Simulation summary

We ran r2SCAN on the (2-10) surface of Be8PbSn7As12P4 in P1 (remark: may be polar) and found that its surface energy is 0.9 J/m2.
We ran r2SCAN+rVV10 on antiperovskite La3SnC and found that its net magnetic moment is 0.0 μB/atom.
We ran a hybrid's calculation of manganese's light (HSE06 ΔSCF on r2SCAN+U's structure, scaled to measurement) on MgS in F-43m and found that its energy of Mn²⁺'s emission is 2.229 eV.
When α-Sr2VO4 in I4/mmm is calculated with HSEsol, the volume is 13 Å³/atom. Experimentally, Sr2VO4 (I4/mmm) has a volume of 13.22 Å³/atom (diffraction).
We ran r2SCAN on Dy3Sc2S7 in C2/m and found that its volume is 21 Å³/atom.
We ran r2SCAN on the (20-23) surface of α-scandium and found that its work function is 3.1 eV. Experimentally, Sc (P63/mmc) has a work function of 3.5 eV.
We ran PBEsol on the Ti-Ta compound TiTa8 in I4/mmm and found that its bulk modulus is 197 GPa.
We ran r2SCAN on MgCu2 in Fd-3m and found that its shear modulus is 40 GPa and its Young's modulus is 107 GPa. As measured, MgCu2 (Fd-3m) has a shear modulus of 36 GPa (Voigt average from measured stiffnesses).